When GaAl4N2P3 [No. 119] is calculated with DFT-LDA, the computed band gap is 0.00 eV.
We ran DFT (r2SCAN) on Y3C [No. 166] (at a pressure of 0.5 GPa) and found that its volume is 25.5 Å³/atom.
We ran DFT (PBEsol) on In3Ga3NSb5 [No. 25] and found that its volume is 23.6 Å³/atom.
We ran PET-MAD-S 1.6 (machine-learned potential) on Ti3NiS6 [No. 148] ((0001) biaxial strain, ε = -0.8%) and found that its volume is 16.7 Å³/atom. When unstrained Ti3NiS6 (R-3) is measured, the volume is 16.95 Å³/atom (diffraction).
We ran DFT (r2SCAN) on Ir2CoPdSi2 [No. 156] ((0001) biaxial strain, ε = -1%) and found that its net moment is 0.18 μB/atom.
We ran DFT-LDA on MgHg3SSe3 [No. 156] (remark: without LO-TO splitting) and found that its top optical phonon is 306 cm-1.
When In7PAs4Sb2 [No. 160] ((10-10) biaxial strain, ε = +4.5%) is calculated with DFT (PBEsol), the volume is 31.2 Å³/atom.
When Ba2ZnAl [No. 44] is calculated with N12 (remark: doubtful: the k-mesh, or the interpolation on it, may be too coarse), the density of states within about 0.2 eV of the Fermi level is 0.705 states/eV per atom and the mean Fermi velocity is 3.744 10⁵ m/s.
We ran DFT (PBEsol) on Mg2Cd3Se3Te2 [No. 160] ((10-10) biaxial strain, ε = -3%) (remark: doubtful: the gap is so narrow that the bands may be inverted) and found that its hole mass (harmonic mean over directions) is 0.202 m_e.
We ran hybrid DFT (HSE06) on BaCuO2 [P4/nmm] and found that its net moment is 0.25 μB/atom.
When NbCo6Ag5 [No. 65] is calculated with SevenNet-l3i5 (machine-learned potential), the volume is 14.6 Å³/atom.
We ran DFT (r2SCAN) on Co3Ag2Cu2 [No. 8] and found that its net moment is 0.80 μB/atom.
When Ca2MgHgBi4 [I-4m2] is calculated with DFT (PBEsol), the volume is 27.8 Å³/atom.
We ran vdW-DF-C09 on PdAg6 [No. 166] and found that its density of states within about 0.2 eV of the Fermi level is 0.266 states/eV per atom.
We ran DFT (r2SCAN) on La2Mn2O5 [No. 55] and found that its largest spin moment on one atom is 3.860 μB.
We ran hybrid DFT (HSE06) on Cs4MgCdGe2 [No. 12] and found that its computed smallest direct gap is 0.694 eV.